Crystal & Space group & System & Functional & Result & measured \\
\hline
monoclinic HfZr$_{2}$VN$_{4}$ & Cm, No. 8 & [100] axis strained uniaxially by +0.75% & HSE06 & magnetization M 0.00 μ_B/atom & - \\
Au3Cu & Pmmn & -0.8% biaxial strain in the (001) plane & SevenNet-l3i5 (machine-learned potential) & volume per atom 16.7 Å^3/atom & unstrained Au3Cu (Pm-3m): volume 15.58 Å³/atom (diffraction) \\